DFT results

* RuRhAl2 (P2/m): SCAN (remark: doubtful: it includes the strain energy of another functional's geometry) enthalpy of formation -1.1 eV/atom
* rock-salt NaCl: optB88-vdW (remark: doubtful: it includes the strain energy of another functional's geometry) enthalpy of formation -2.1 eV/atom [experiment: formation enthalpy = -411 kJ/mol (298 K, thermochemical table)]